Calculated properties

crystal  space group  functional  result  experimental value
orthorhombic BaAl2O4  Imm2  r²SCAN  calculated minimum direct energy gap 5.08 eV  BaAl2O4 (P63): band gap 5.8 eV (approximate)
Tl2CdSnTe4  I-42m  HSE  calculated minimum direct energy gap 1.10 eV  -
monoclinic Li7N2F  Cm  HSE  calculated minimum direct energy gap 2.87 eV; mass per unit volume 1.79 g/cm³  -
monoclinic CdZnI4  Pm  HSE  calculated minimum direct energy gap 1.67 eV  -
orthorhombic SiO2  I212121  r2SCAN0  calculated minimum direct energy gap 9.00 eV; mass per unit volume 2.52 g/cm³  SiO2 (P42/mnm): optical gap 8.75 eV (single crystal, 290 K, optical absorption threshold); SiO2 (phase not stated): density 2.6 g/cm³ (not fused silica)
monoclinic Ag2CdSnS4  Pc  HSE  calculated minimum direct energy gap 1.58 eV  -
tetragonal MgGeAs2  I-42d  r2SCANh  calculated minimum direct energy gap 1.72 eV; mass per unit volume 4.19 g/cm³; ΔE vs. competing phases 5 meV per atom  -
rhombohedral Ce2U5O13  R-3m  r2SCAN+U  calculated minimum direct energy gap 0.79 eV  -